First-principles data

At the AM05 level, LiLuO2 (space group I41/amd) (-0.75% (110) biaxial strain) shows a computed direct band gap of 4.085 eV.

According to HSE06, TlTaF6 (space group R-3) (remark: doubtful: it relaxed to a cell whose proportions differ from the given one's by over 8%) has a computed direct band gap of 6.449 eV and a direction-averaged hole mass m_h (harmonic mean) of 1.156 m_0.

According to r2SCAN, Sc2VAsO8 (space group I-4) (+2% [001] uniaxial strain, lateral dimensions fixed) has a computed direct band gap of 2.984 eV.

At the HSE06 level, indium oxide (In2O3) (space group C2/m) (under 10 GPa pressure) shows a computed direct band gap of 2.528 eV. Experimentally, In2O3 (Ia-3) at ambient pressure has an optical gap of 3.7 eV (roughly, the onset of strong absorption, above a weak onset, at an unstated temperature).

According to GW (G0W0 from r2SCAN), K3Na2Br5 (space group I4/mmm) has a computed direct band gap of 6.599 eV.

According to MVS, ordered Cs0.5Rb0.5MgSb0.75As0.25 (space group I4mm) has a computed direct band gap of 1.937 eV.

At the r2SCAN+rVV10+SOC level, CsAgF6 (space group R-3) shows a computed direct band gap of 2.133 eV.

At the optB86b-vdW level, Pb3S2Te (space group P-3m1) shows a computed direct band gap of 0.402 eV.

According to HSE06, K2PdF3I (space group Amm2) has a computed direct band gap of 1.748 eV.

According to DD-PBE0, carbon dioxide (CO2) (space group R-3m) (under 1.5 GPa pressure) has a computed direct band gap of 12.76 eV.

At the PBEsol level, SrGe3Te4 (space group Pm) shows a computed direct band gap of 0.593 eV.

At the r2SCAN+rVV10 level, CH4N2Te (space group P21212) (at 0.5 GPa) shows a computed direct band gap of 2.194 eV.

At the PBEsol level, ordered Hf0.6Ti0.4O2 (space group R-3m) shows a computed direct band gap of 1.962 eV.

At the PBEsol level, CsRbI2O6 (space group Pm) (on the lattice of CsKI2O6) shows a computed direct band gap of 2.348 eV.

At the PBEsol level, tetragonal barium molybdate (-1.5% (001) biaxial strain) shows a computed direct band gap of 4.089 eV. In experiments on unstrained BaMoO4 (I41/a), the band gap is 4.43 eV (Urbach fit of absorption edge).

According to LDA, chlorine azide (N3Cl) (space group Cmc21) (under 1 GPa pressure) has a computed direct band gap of 2.188 eV.

According to r2SCAN+rVV10, PbAl2HfO6 (space group Amm2) has a computed direct band gap of 3.928 eV.

According to AM05, CaIrO3-type alumina (under 4.5 GPa pressure) has a computed direct band gap of 4.792 eV. When Al2O3 (α, R-3c) at ambient pressure is measured, the band gap is 8.8 eV (300 K).

At the HSEsol level, tin carbide (SnC) (space group P63/mmc) shows a computed direct band gap of 0.686 eV.

At the HSE06 level, brannerite-type zinc metavanadate (+1.5% (010) biaxial strain) shows a computed direct band gap of 3.746 eV. In experiments on unstrained ZnV2O6 (C2/m), the smallest direct gap is 2.6 eV (powder, diffuse reflectance).

According to evGW0@r2SCAN, Ga4B3As7 (space group R3m) (-2% biaxial strain in the (0001) plane) has a computed direct band gap of 1.265 eV.

At the HSE06 level, ε-Bi2O3 (space group Pccn) shows a computed direct band gap of 3.284 eV and a median of the optical transition energies of 7.061 eV. In the lab, Bi2O3 (β, tetragonal, P-421c) shows a band gap of 2.58 eV.

At the LDA level, C14H10N4O4 (space group P-1) shows a computed direct band gap of 2.465 eV.

At the vdW-DF2 level, ScSiO (space group R-3m) shows a computed direct band gap of 0.928 eV.